Calculated properties

As measured, NaNbO3 (R-3) has a volume of 12.83 Å³/atom (diffraction). When ilmenite-type sodium metaniobate is calculated with r²SCAN, the volume per atom is 12.8 Å³ per atom.
When Ta2HfB6 (P6/mmm, hexagonal) is calculated with r²SCAN, the volume per atom is 9.3 Å³ per atom.
When double perovskite TaHoEu2O6 is calculated with r²SCAN, the volume per atom is 13.8 Å³ per atom.
When ZnNaAs (P4/nmm, tetragonal) is calculated with r²SCAN+rVV10, the volume per atom is 19.9 Å³ per atom.
When ZnSr2TeO6 (C2/m, monoclinic) is calculated with r²SCAN, the volume per atom is 12.6 Å³ per atom.
We ran r²SCAN on Zr5Co (Cmcm) (no spin) and found that its volume per atom is 20.9 Å³ per atom.
We ran r²SCAN on Ca2NaCl5 (Cmcm, orthorhombic) and found that its volume per atom is 30.3 Å³ per atom.
When Co5Mn6Ge (Pmmm, orthorhombic) is calculated with r²SCAN, the volume per atom is 12.0 Å³ per atom.
When GaNi7As2 (I4/mmm, tetragonal) is calculated with GGA-PBEsol, the volume per atom is 12.2 Å³ per atom.
We ran HSEsol on BeGeAs2 (I-42d, tetragonal) and found that its volume per atom is 19.3 Å³ per atom.
We ran r²SCAN on V3GaN (Cmcm) and found that its volume per atom is 11.8 Å³ per atom.
As measured, BiTh2N2 (I4/mmm) has a volume of 22.62 Å³/atom (diffraction). We ran r²SCAN on BiTh2N2 (I4/mmm) and found that its volume per atom is 23.4 Å³ per atom.
In experiments on SiO2 (P41212), the volume is 14.11 Å³/atom (10 K, diffraction). We ran r²SCAN0 on α-cristobalite SiO2 (P41212) and found that its volume per atom is 14.4 Å³ per atom.
We ran r²SCAN on La3Mg3Ni2 (C2/m) and found that its volume per atom is 25.2 Å³ per atom.
When MoCr3La2Sr2O12 (C2/m, monoclinic) is calculated with r²SCAN, the volume per atom is 11.8 Å³ per atom.
We ran r²SCAN+U on NiCu2SiO5 (C2/m, monoclinic) and found that its volume per atom is 11.6 Å³ per atom.
We ran r²SCAN+rVV10 on Al2Sr3As4 (C2/c, monoclinic) and found that its volume per atom is 26.6 Å³ per atom.
When AlHf2B6 (P6/mmm, hexagonal) is calculated with r²SCAN, the volume per atom is 9.4 Å³ per atom.
When Co6Fe5Mn (Immm, orthorhombic) is calculated with r²SCAN, the volume per atom is 11.5 Å³ per atom.
When TiV2O4 (C2/m) is calculated with HSE, the volume per atom is 10.4 Å³ per atom.
We ran r²SCAN on Mg2EuH6 (P4/mmm, tetragonal) and found that its volume per atom is 12.3 Å³ per atom.
When AlGaMgTe4 (I-4, tetragonal) is calculated with r²SCAN, the volume per atom is 32.8 Å³ per atom.
When SnRh2Mg (Fm-3m, cubic) is calculated with r²SCAN, the volume per atom is 15.5 Å³ per atom.
We ran r²SCAN on L11 CuPt (R-3m, rhombohedral) and found that its volume per atom is 13.6 Å³ per atom.